Formation energy: calculated and measured

B27 FeB: expt.: -73 kJ/mol, or -0.3783 eV/atom (formation enthalpy, quoted from thermochemical reference data); -71.1 kJ/mol, or -0.368 eV/atom (formation enthalpy, orthorhombic, 298.15 K) | calculated: r2SCAN -0.246 eV/atom; LDA -0.437 eV/atom; HSE06 -0.16 eV/atom; PBE -0.373 eV/atom; PBEsol -0.433 eV/atom
Tl3AgTe2 (P21/c): expt.: -149.1 kJ/mol, or -0.2576 eV/atom (formation enthalpy, 298 K, EMF); -149 kJ/mol, or -0.258 eV per atom (formation enthalpy, at 298 K, by electromotive force measurements); -147.3 kJ/mol, or -0.2544 eV/atom (formation enthalpy, 298 K, EMF) | calculated: HSE06 -0.319 eV/atom; r2SCAN+rVV10 -0.293 eV/atom; PET-OMat-S (machine-learned potential) -0.281 eV/atom; r2SCAN -0.316 eV/atom; PBEsol -0.207 eV/atom
atacamite Cu2(OH)3Cl: expt.: -396.2 kcal/mol for Cu4Cl2(OH)6, or -0.9545 eV/atom (formation enthalpy, atacamite) | calculated: r2SCAN -0.917 eV/atom; r2SCAN+U -0.974 eV/atom
gaspéite (NiCO3): expt.: -664 kJ/mol, or -1.376 eV/atom (formation enthalpy, 298 K) | calculated: HSE06 -1.525 eV/atom; PBE0 -1.534 eV/atom; r2SCAN -1.409 eV/atom; LDA -1.35 eV/atom; PBE -1.104 eV/atom
AuCu3-type TbTl3: expt.: -34.08 kcal/mol, or -0.3695 eV/atom (formation enthalpy, AuCu3 type, 298 K, DTA) | calculated: r2SCAN -0.319 eV/atom
Zn3N2 (Ia-3): expt.: -22.18 kJ/mol, or -0.04597 eV/atom (formation enthalpy, 298 K) | calculated: HSE06 0.063 eV/atom; r2SCAN+D3(BJ)-ATM -0.046 eV/atom; MACE-MPA-0 (machine-learned potential) 0.079 eV/atom; r2SCAN -0.029 eV/atom; r2SCAN+rVV10 -0.069 eV/atom
Ag3AsO4 (P-43n): expt.: -634 kJ/mol, or -0.8214 eV/atom (formation enthalpy, powder, 298 K, tabulated standard enthalpy) | calculated: mBEEF -0.817 eV/atom; PBEsol -0.596 eV/atom; LDA -0.789 eV/atom; HSE06 -0.675 eV/atom; r2SCAN -0.748 eV/atom
SmOBr (P4/nmm): expt.: -941.3 kJ/mol, or -3.252 eV per atom (formation enthalpy, with estimated heat capacities, at 298 K, by Knudsen effusion) | calculated: rev-vdW-DF2 -3.025 eV/atom; r2SCAN -3.213 eV/atom; r2SCAN+D3(BJ) -3.1 eV/atom; PBEsol -2.743 eV/atom; PBE -2.882 eV/atom